Calculated properties

Compound  Space group  Case  Method  Remark  Result  experiment
Y2LaSi6  P6/mmm  -  PET-OMat-S (machine-learned potential)  -  bulk modulus 77 GPa  -
BaAg2SiS4  I222  -  HSE06  doubtful  formation energy -1.05 eV/atom  -
L12 ZrPt3  #221  ε_biax = +0.75% in the (001) plane  PBEsol  -  density of states within about 0.2 eV of the Fermi level 0.151 states/eV per atom; mean Fermi velocity 3.924 10⁵ m/s; energy relative to the unstrained cell 2.012 meV/atom; mean in-plane stress, positive in tension 2.668 GPa  -
beta-Sn  #141  uniaxial strain ∥ [001]: +0.5%  r2SCAN  -  volume 27.6 Å³/atom  unstrained Sn (I41/amd): volume = 27.05 Å³/atom (diffraction)
Li3MoO3F3  R3  +1% biaxial strain in the (0001) plane  PBEsol  without LO-TO splitting  highest zone-center phonon 913 cm-1  -
SrCa4Mg  P4/mmm  -  LDA  -  density of states within about 0.2 eV of the Fermi level 1.242 states/eV per atom  -
Ag2Zn  #139  ε_biax = +2.4% in the (100) plane  optB88-vdW  -  volume 17.3 Å³/atom  -
TiCoAl5  #123  -  HSE06  -  density of states within about 0.2 eV of the Fermi level 0.263 states/eV per atom; shear modulus (Hill average) 80.05 GPa; Young's modulus (Hill average) 197.8 GPa; elastic constant C11 255.2 GPa; elastic constant C12 50.97 GPa; elastic constant C13 63.28 GPa  -
MgHgSe2  Cm  -  r2SCAN  -  volume 27.8 Å³/atom  -
MgYCo4  #216  -  HSE06  -  magnetic moment 0.99 μB/atom  -
AgAlB4  #71  -  HSE06  doubtful: it includes the strain energy of another functional's geometry  formation energy 0.32 eV/atom  -
ZrRuNiSi2  #119  -  r2SCAN  -  volume 14.5 Å³/atom  -
Ba2SeH2  #139  -  DD-RSH-CAM  -  computed band gap 3.66 eV  -
CsSiS3  P-1  +0.75% uniaxial strain along [100]  PBEsol  -  computed smallest direct gap 2.428 eV  -
La4Sn3PbO4  I4mm  -  MACE-MPA-0 (machine-learned potential)  -  bulk modulus 61 GPa  -
InAl4N2As3  #160  -  PET-OMat-S (machine-learned potential)  -  elastic constant C44 31.98 GPa; Poisson's ratio (Hill average) 0.326; Vickers hardness (empirical estimate) 4.878 GPa; longitudinal speed of sound in a polycrystal 5.492 km/s; transverse speed of sound in a polycrystal 2.791 km/s; elastic Debye temperature 348.8 K  -
CuGaSe2  P-4m2  -  LDA  -  lowest optical phonon at the zone centre (negative if imaginary) 59.09 cm⁻¹  -
Lu2Si2Se7  #12  -  r2SCAN+D3(BJ)  -  hole mass (harmonic mean over directions) 0.552 m_e  -
Ba2TlO3Br  #129  -  evGW0@r2SCAN  -  computed band gap 1.02 eV  -
Ta2Zr2GeSi  P4mm  on the lattice of Ta2V2GeSi  r2SCAN  -  lowest optical phonon at the zone centre (negative if imaginary) 91.52 cm⁻¹  -
La2Rh3Zn  R-3m  -  PBEsol  -  elastic constant C33 224.4 GPa; elastic constant C44 24.96 GPa; Drude plasma energy (mean over directions) 3.875 eV; Drude plasma energy (in the basal plane) 3.689 eV; Drude plasma energy (along c) 4.224 eV; resistivity times mean free path, ρλ (mean over directions) 14.80 10⁻¹⁶ Ω m²  -
FeAuF6  R-3  -  MACE-MPA-0 (machine-learned potential)  -  lowest optical phonon at the zone centre (negative if imaginary) -75.79 cm⁻¹  -
RbAu3Te2  #164  -  WC  -  computed smallest direct gap 1.950 eV  -
Ga2SiO5  #63  -  MACE-MPA-0 (machine-learned potential)  -  formation energy -2.25 eV/atom  -
Sc4PdAg3  #123  -  r2SCAN  -  formation energy -0.44 eV/atom  -
SnSc4Te7  #164  -  LDA  -  volume 28.0 Å³/atom  -
ZrTiTe4  #10  sheared by +5.4% between the [010] and [100] axes  vdW-DF3-opt1  -  density of states within about 0.2 eV of the Fermi level 0.364 states/eV per atom; energy relative to the unstrained cell 5.383 meV/atom; shear stress 1.122 GPa  -
InGa2Al3Sb6  P3m1  -  LDA  -  lowest optical phonon at the zone centre (negative if imaginary) 27.55 cm⁻¹  -
Ca3Mn2O5  #71  -  MACE-MPA-0 (machine-learned potential)  -  volume 13.4 Å³/atom  -
CsKS  P42/mmc  on the lattice of CsRbS  M08-SO  -  computed smallest direct gap 3.771 eV  -
NbRuP  F-43m  -  PBEsol  -  formation energy -0.60 eV/atom  -
Cd2SeTe  #122  P = 2 GPa  PBEsol  -  lowest optical phonon at the zone centre (negative if imaginary) 30.57 cm⁻¹  -